Within DFT-r2SCAN, tetragonal MnCoGa$_2$ (P4/mmm, tetragonal) is found to have a magnetization M of 0.0 Bohr magnetons per atom. As measured, MnCoGa2 (Fm-3m) has a saturation moment per atom of 0.335 μB (5 K, magnetometry).